First-principles data

yttrium platinum nitride (YPtN) (F-43m); r2SCAN+D4; heat of formation: -0.6 eV atom⁻¹
tantalum rhodium phosphide (TaRhP2) (P6_3/mmc); r2SCAN; heat of formation: -0.8 eV atom⁻¹
Na2TlAs (Fm-3m); HSE06; calculated smallest direct band-gap energy Eg,dir: 0.44 eV
Ba2N3 (P-1); r2SCAN+rVV10; heat of formation: -0.7 eV atom⁻¹
NaZnP (P63/mmc); LAK; atomic volume: 20 A^3/atom
scandium iron germanide (Sc4Fe7Ge6) (Im-3m); r2SCAN; heat of formation: -0.3 eV atom⁻¹
tetragonal YSi2; r2SCAN; atomic volume: 19 A^3/atom [experimental value: YSi2 (P6/mmm): volume 17.71 Å³/atom (diffraction)]
Ca3N (P63/mcm); r2SCAN; atomic volume: 29 A^3/atom
thorium manganese aluminum silicide (ThMn2AlSi2) (Cmmm); r2SCAN; degree of spin polarization of the current: 0.0 %; lowest plasma frequency ωp along any direction: 2.38 eV; free-carrier plasma frequency along the direction where it is highest: 2.95 eV; product of bulk resistivity and electron mean free path: 22.2 10⁻¹⁶ Ω m²; best-axis ρλ product: 19.3 10⁻¹⁶ Ω m²; resistivity–mean free path product along the least favorable axis: 28.2 10⁻¹⁶ Ω m²
Cs2GeBr2F4 (I4/mmm), gap: HSE06; the Bethe-Salpeter equation (on r2SCAN's bands); BSE binding energy of the lowest singlet exciton: 1.535 eV; splitting between the lowest singlet and the lowest bright exciton: 723 meV; total oscillator strength f_tot of the first bright exciton: 3.32 per nm³; first bright exciton's oscillator strength in its most strongly absorbed polarisation: 10.0 per nm³; singlet–triplet energy gap ΔEST: 295.7 meV
K4H3(OH) (Amm2); rev-vdW-DF2; energy above the convex hull of competing phases: 13 meV per atom
intermetallic LiRh2Sn (Fm-3m); r2SCAN; formation energy of the most stable exchange antisite pair: 1.58 eV